{"formula": "hexagonal Y5Ga3", "sg": "P63/mcm, #193", "xc": "r²SCAN, harmonic", "lowest Γ-point optical phonon frequency (r2SCAN, negative if imaginary) [1/cm]": -38, "largest vibrational wavenumber at the Brillouin-zone centre (r2SCAN, LO shift omitted) [1/cm]": 196, "lowest phonon frequency at cell-doubling wave vectors from r2SCAN (negative values denote imaginary modes) [1/cm]": -31, "most negative vibrational frequency with the r2SCAN meta-GGA (0 if all frequencies are real) [1/cm]": -38, "highest frequency in the r²SCAN phonon dispersion [1/cm]": 196}
{"formula": "tetragonal thallium gallium diselenide (TlGaSe2)", "sg": "I4/mcm, #140", "xc": "r²SCAN+rVV10, harmonic", "lowest Γ-point optical phonon frequency (r2SCAN, negative if imaginary) [1/cm]": 19, "largest vibrational wavenumber at the Brillouin-zone centre (r2SCAN, LO shift omitted) [1/cm]": 276, "lowest phonon frequency at cell-doubling wave vectors from r2SCAN (negative values denote imaginary modes) [1/cm]": 15, "most negative vibrational frequency with the r2SCAN meta-GGA (0 if all frequencies are real) [1/cm]": 0, "highest frequency in the r²SCAN phonon dispersion [1/cm]": 276, "average phonon frequency (r2SCAN) [1/cm]": 121}
{"formula": "SrCaN2", "sg": "C2/m", "xc": "r²SCAN, harmonic", "lowest Γ-point optical phonon frequency (r2SCAN, negative if imaginary) [1/cm]": 115, "largest vibrational wavenumber at the Brillouin-zone centre (r2SCAN, LO shift omitted) [1/cm]": 1498, "lowest phonon frequency at cell-doubling wave vectors from r2SCAN (negative values denote imaginary modes) [1/cm]": 51, "most negative vibrational frequency with the r2SCAN meta-GGA (0 if all frequencies are real) [1/cm]": 0, "highest frequency in the r²SCAN phonon dispersion [1/cm]": 1498, "average phonon frequency (r2SCAN) [1/cm]": 289}
{"formula": "tetragonal Hf3Se2", "sg": "I4/mmm, #139", "xc": "r²SCAN+D4, harmonic", "lowest Γ-point optical phonon frequency (r2SCAN, negative if imaginary) [1/cm]": 72, "largest vibrational wavenumber at the Brillouin-zone centre (r2SCAN, LO shift omitted) [1/cm]": 195, "lowest phonon frequency at cell-doubling wave vectors from r2SCAN (negative values denote imaginary modes) [1/cm]": 22, "most negative vibrational frequency with the r2SCAN meta-GGA (0 if all frequencies are real) [1/cm]": 0, "highest frequency in the r²SCAN phonon dispersion [1/cm]": 214, "average phonon frequency (r2SCAN) [1/cm]": 141}
{"formula": "hexagonal Sc2GeN", "sg": "P63/mmc, #194", "xc": "r²SCAN, harmonic", "lowest Γ-point optical phonon frequency (r2SCAN, negative if imaginary) [1/cm]": 91, "largest vibrational wavenumber at the Brillouin-zone centre (r2SCAN, LO shift omitted) [1/cm]": 473, "lowest phonon frequency at cell-doubling wave vectors from r2SCAN (negative values denote imaginary modes) [1/cm]": 53, "most negative vibrational frequency with the r2SCAN meta-GGA (0 if all frequencies are real) [1/cm]": 0, "highest frequency in the r²SCAN phonon dispersion [1/cm]": 517, "average phonon frequency (r2SCAN) [1/cm]": 277}
{"formula": "monoclinic HfSi2O6", "sg": "C2/c, #15", "xc": "r²SCAN, harmonic", "lowest Γ-point optical phonon frequency (r2SCAN, negative if imaginary) [1/cm]": 95, "largest vibrational wavenumber at the Brillouin-zone centre (r2SCAN, LO shift omitted) [1/cm]": 1114, "lowest phonon frequency at cell-doubling wave vectors from r2SCAN (negative values denote imaginary modes) [1/cm]": 46, "most negative vibrational frequency with the r2SCAN meta-GGA (0 if all frequencies are real) [1/cm]": 0, "highest frequency in the r²SCAN phonon dispersion [1/cm]": 1195, "average phonon frequency (r2SCAN) [1/cm]": 498}
{"formula": "triclinic Rb2AgAsS4", "sg": "P-1, #2", "xc": "r²SCAN, harmonic", "lowest Γ-point optical phonon frequency (r2SCAN, negative if imaginary) [1/cm]": 27, "largest vibrational wavenumber at the Brillouin-zone centre (r2SCAN, LO shift omitted) [1/cm]": 428, "lowest phonon frequency at cell-doubling wave vectors from r2SCAN (negative values denote imaginary modes) [1/cm]": 15, "most negative vibrational frequency with the r2SCAN meta-GGA (0 if all frequencies are real) [1/cm]": 0, "highest frequency in the r²SCAN phonon dispersion [1/cm]": 435, "average phonon frequency (r2SCAN) [1/cm]": 160}
{"formula": "tetragonal Rh2MoO6", "sg": "P42/mnm, #136", "xc": "r²SCAN+rVV10, harmonic", "lowest Γ-point optical phonon frequency (r2SCAN, negative if imaginary) [1/cm]": 113, "largest vibrational wavenumber at the Brillouin-zone centre (r2SCAN, LO shift omitted) [1/cm]": 778, "lowest phonon frequency at cell-doubling wave vectors from r2SCAN (negative values denote imaginary modes) [1/cm]": -133, "most negative vibrational frequency with the r2SCAN meta-GGA (0 if all frequencies are real) [1/cm]": -133, "highest frequency in the r²SCAN phonon dispersion [1/cm]": 778}
{"formula": "tetragonal Ba2AuScO4", "sg": "P4/mmm, #123", "xc": "r²SCAN, harmonic", "lowest Γ-point optical phonon frequency (r2SCAN, negative if imaginary) [1/cm]": 71, "largest vibrational wavenumber at the Brillouin-zone centre (r2SCAN, LO shift omitted) [1/cm]": 679, "lowest phonon frequency at cell-doubling wave vectors from r2SCAN (negative values denote imaginary modes) [1/cm]": 24, "most negative vibrational frequency with the r2SCAN meta-GGA (0 if all frequencies are real) [1/cm]": 0, "highest frequency in the r²SCAN phonon dispersion [1/cm]": 735, "average phonon frequency (r2SCAN) [1/cm]": 252}
{"formula": "Y11FeAl20O48", "sg": "F222", "xc": "harmonic phonons (r²SCAN, with PBEsol+U's Born charges)", "lowest Γ-point optical phonon frequency (r2SCAN, negative if imaginary) [1/cm]": -100, "largest vibrational wavenumber at the Brillouin-zone centre (r2SCAN, LO shift omitted) [1/cm]": 875, "lowest phonon frequency at cell-doubling wave vectors from r2SCAN (negative values denote imaginary modes) [1/cm]": -98, "most negative vibrational frequency with the r2SCAN meta-GGA (0 if all frequencies are real) [1/cm]": -100, "highest frequency in the r²SCAN phonon dispersion [1/cm]": 875}
{"formula": "tetragonal Al2GeS", "sg": "I-42d, #122", "xc": "r²SCAN, harmonic", "lowest Γ-point optical phonon frequency (r2SCAN, negative if imaginary) [1/cm]": 104, "largest vibrational wavenumber at the Brillouin-zone centre (r2SCAN, LO shift omitted) [1/cm]": 400, "lowest phonon frequency at cell-doubling wave vectors from r2SCAN (negative values denote imaginary modes) [1/cm]": 77, "most negative vibrational frequency with the r2SCAN meta-GGA (0 if all frequencies are real) [1/cm]": 0, "highest frequency in the r²SCAN phonon dispersion [1/cm]": 428, "average phonon frequency (r2SCAN) [1/cm]": 246}
{"formula": "hexagonal ZnTi4N3", "sg": "P63/mmc, #194", "xc": "r²SCAN, harmonic", "lowest Γ-point optical phonon frequency (r2SCAN, negative if imaginary) [1/cm]": 54, "largest vibrational wavenumber at the Brillouin-zone centre (r2SCAN, LO shift omitted) [1/cm]": 594, "lowest phonon frequency at cell-doubling wave vectors from r2SCAN (negative values denote imaginary modes) [1/cm]": 32, "most negative vibrational frequency with the r2SCAN meta-GGA (0 if all frequencies are real) [1/cm]": 0, "highest frequency in the r²SCAN phonon dispersion [1/cm]": 616, "average phonon frequency (r2SCAN) [1/cm]": 356}
{"formula": "triclinic Y16PdAl15O48", "sg": "P-1, #2", "xc": "harmonic phonons (r²SCAN, with PBEsol+U's Born charges)", "lowest Γ-point optical phonon frequency (r2SCAN, negative if imaginary) [1/cm]": 97, "largest vibrational wavenumber at the Brillouin-zone centre (r2SCAN, LO shift omitted) [1/cm]": 755, "lowest phonon frequency at cell-doubling wave vectors from r2SCAN (negative values denote imaginary modes) [1/cm]": 79, "most negative vibrational frequency with the r2SCAN meta-GGA (0 if all frequencies are real) [1/cm]": 0, "highest frequency in the r²SCAN phonon dispersion [1/cm]": 755, "average phonon frequency (r2SCAN) [1/cm]": 398}
{"formula": "β-Ga2O3", "sg": "C2/m", "xc": "r²SCAN, harmonic", "lowest Γ-point optical phonon frequency (r2SCAN, negative if imaginary) [1/cm]": 111, "largest vibrational wavenumber at the Brillouin-zone centre (r2SCAN, LO shift omitted) [1/cm]": 761, "lowest phonon frequency at cell-doubling wave vectors from r2SCAN (negative values denote imaginary modes) [1/cm]": 69, "most negative vibrational frequency with the r2SCAN meta-GGA (0 if all frequencies are real) [1/cm]": 0, "highest frequency in the r²SCAN phonon dispersion [1/cm]": 803, "average phonon frequency (r2SCAN) [1/cm]": 393, "measured": "highest zone-centre phonon = 766.7 cm⁻¹ (monoclinic beta, single crystal, 300 K, Raman scattering)"}